Computed values

When strontium niobium oxide (SrNb2O4) in Pbcm, orthorhombic is calculated with hybrid DFT (HSE06), the calculated direct band gap is 2.22 eV. We ran HSE06+D3 on GeAs2Se4 in R-3m and found that its calculated direct band gap is 0.71 eV, its calculated energy gap including spin-orbit interaction is 0.65 eV, its density ρ is 5.93 g cm⁻³ and its ΔE vs. competing phases is 55 meV/atom. When Ga2AlN3 in Imm2 is calculated with hybrid DFT (HSE06), the calculated direct band gap is 3.77 eV, the density ρ is 5.23 g cm⁻³ and the ΔE vs. competing phases is 15 meV/atom. Measurements on Ga2AlN3 (alloy, P63mc) find a band gap of 4.09 eV (film, photoluminescence peak). When BaAg2SnS4 in I-42m is calculated with hybrid DFT (HSE06), the calculated direct band gap is 2.21 eV. When strontium calcium bismuth oxide (Sr2Ca2Bi2O) in I4/mmm, tetragonal is calculated with hybrid DFT (HSE06), the calculated direct band gap is 1.48 eV, the calculated energy gap including spin-orbit interaction is 0.78 eV, the density ρ is 5.69 g cm⁻³ and the ΔE vs. competing phases is -49 meV/atom. When Hg3CdTe4 in P-43m is calculated with hybrid DFT (HSE06), the calculated direct band gap is 0.33 eV and the calculated energy gap including spin-orbit interaction is 0.00 eV. When caesium hexachlorogermanate (Cs2GeCl6) in Fm-3m, cubic is calculated with r²SCAN+rVV10, the calculated direct band gap is 2.52 eV. When AgAl3As2Te2 in Pm, monoclinic is calculated with hybrid DFT (HSE06), the calculated direct band gap is 1.26 eV and the calculated energy gap including spin-orbit interaction is 1.18 eV. When Mn2TiO4 in P4322 is calculated with hybrid DFT (HSE06), the calculated direct band gap is 2.97 eV, the density ρ is 4.55 g cm⁻³ and the ΔE vs. competing phases is -3 meV/atom. Experimentally, it has a density of 4.49 g/cm³ (α). We ran r²SCAN+U+rVV10 on zinc manganese chloride (ZnMnCl4) in R-3m, rhombohedral and found that its calculated direct band gap is 4.25 eV. When pyrophanite (manganese metatitanate) in R-3, rhombohedral is calculated with r²SCANh, the calculated direct band gap is 3.15 eV, the density ρ is 4.66 g cm⁻³ and the ΔE vs. competing phases is -33 meV/atom. As measured, it has a density of 4.54 g/cm³ (298 K). When Ca3PI3 in I4132, cubic is calculated with hybrid DFT (HSE06), the calculated direct band gap is 2.97 eV and the calculated energy gap including spin-orbit interaction is 2.90 eV. We ran hybrid DFT (HSE06) on AgAsO3 in R-3, rhombohedral and found that its calculated direct band gap is 2.18 eV and its calculated energy gap including spin-orbit interaction is 2.14 eV. When yttrium indium selenide (YInSe2) in R-3m, rhombohedral is calculated with hybrid DFT (HSE06), the calculated direct band gap is 2.10 eV and the calculated energy gap including spin-orbit interaction is 1.22 eV. We ran hybrid DFT (HSE06) on orthorhombic lanthanum lutetium oxide and found that its calculated direct band gap is 6.36 eV, its density ρ is 8.20 g cm⁻³ and its ΔE vs. competing phases is 9 meV/atom. As measured, it has an optical gap of 5.6 eV (perovskite). We ran hybrid DFT (HSE06) on lithium dysprosium oxide (LiDyO2) in Pnma, orthorhombic (remark: 4f levels left out) and found that its calculated direct band gap is 6.30 eV. We ran hybrid DFT (HSE06) on Ag2SeO4 in Fddd and found that its calculated direct band gap is 2.07 eV and its calculated energy gap including spin-orbit interaction is 2.05 eV. When potassium lithium sulfide (KLiS) in P4/nmm, tetragonal is calculated with hybrid DFT (HSE06), the calculated direct band gap is 4.30 eV. We ran hybrid DFT (HSE06) on Ag2BiGa2Al7S16 in C2, monoclinic and found that its calculated direct band gap is 2.33 eV, its calculated energy gap including spin-orbit interaction is 1.45 eV, its density ρ is 3.30 g cm⁻³ and its ΔE vs. competing phases is 70 meV/atom. When scandium indium sulfide (Sc2InS4) in C2/m, monoclinic is calculated with hybrid DFT (HSE06), the calculated direct band gap is 2.72 eV and the calculated energy gap including spin-orbit interaction is 2.59 eV. We ran hybrid DFT (HSE06) on sodium zirconium oxide (Na2ZrO3) in C2/c, monoclinic and found that its calculated direct band gap is 5.47 eV and its calculated energy gap including spin-orbit interaction is 5.37 eV. We ran hybrid DFT (HSE06) on barium magnesium molybdenum oxide (Ba2MgMoO6) in Fm-3m, cubic and found that its calculated direct band gap is 3.50 eV and its calculated energy gap including spin-orbit interaction is 3.45 eV. Experiment gives Ba2MgMoO6 (Fm-3m) a band gap of 2.7 eV (powder, diffuse reflectance). We ran hybrid DFT (HSE06) on lithium tantalum oxide (LiTaO2) in P63/mmc, hexagonal and found that its calculated direct band gap is 2.72 eV. We ran hybrid DFT (HSE06) on lead titanium oxide (Pb3TiO5) in P4mm, tetragonal and found that its calculated direct band gap is 2.31 eV and its calculated energy gap including spin-orbit interaction is 1.83 eV. When calcium manganese fluoride (Ca2MnF6) in P-3m1, trigonal is calculated with r²SCAN+U, the calculated direct band gap is 5.30 eV. When In3Ga5O12 in Ia-3d is calculated with hybrid DFT (HSE06), the calculated direct band gap is 3.39 eV and the calculated energy gap including spin-orbit interaction is 3.39 eV. We ran hybrid DFT (HSE06) on Cs2Li2P2Se6 in C2/m, monoclinic and found that its calculated direct band gap is 2.58 eV and its calculated energy gap including spin-orbit interaction is 2.47 eV. When LiB6C in Amm2, orthorhombic is calculated with hybrid DFT (HSE06), the calculated direct band gap is 2.34 eV. We ran hybrid DFT (HSE06) on gold tin selenide (Au2SnSe3) in Cc, monoclinic and found that its calculated direct band gap is 1.36 eV and its calculated energy gap including spin-orbit interaction is 1.18 eV. We ran hybrid DFT (HSE06) on Yb2Te5O13 in P-1, triclinic and found that its calculated direct band gap is 3.80 eV. We ran DFT (r2SCAN) on zinc iron gallium oxide (ZnFeGaO4) in Imma, orthorhombic and found that its calculated direct band gap is 1.41 eV. When ordered K1.5Na0.5Se in Ibam, orthorhombic is calculated with r²SCAN+rVV10, the calculated direct band gap is 2.52 eV.